Computed values

Calculations on SnHfO4 [#14] with MACE-MPA-0 (machine-learned potential) yield a V/N of 12.7 A^3/atom. Calculations on Sn5ZnO6 [#8] with PBEsol yield an electron band mass of 0.62 m0. Calculations on ZnSnO3 [#161] with rigid-ion Morse (force field) yield a V/N of 11.0 A^3/atom. With PBEsol, we obtain for La2PdCuSb4 [#115] (+4.5% shear deformation between [110] and [001]) an average distance from each atom to its closest neighbor of 2.887 Å, a distance from palladium to the closest atom in its first coordination shell of 2.660 Å and a longest Pd–neighbour distance in the first coordination sphere of 2.672 Å. Calculations on SnO2 [#137] with B3LYP yield a calculated direct gap E_g,dir of 3.059 eV. In the lab, SnO2 (P42/mnm) shows a band gap of 3.7 eV (n-type). With r2SCAN, we obtain for CaF2 [#136] ((001)-plane biaxial strain: +3.6%) a V/N of 16.7 A^3/atom. Experimentally, unstrained CaF2 (Fm-3m) has a volume of 13.59 Å³/atom (diffraction). Calculations on VS2 [#205] with r2SCAN (remark: doubtful: it includes the strain energy of another functional's geometry) yield a total energy with respect to the Imma structure of -172.8 meV/atom. Calculations on ordered Ge2.5Si0.5N4 [#216] ((001)-plane biaxial strain: -1%) with PBEsol yield an electron band mass of 0.36 m0.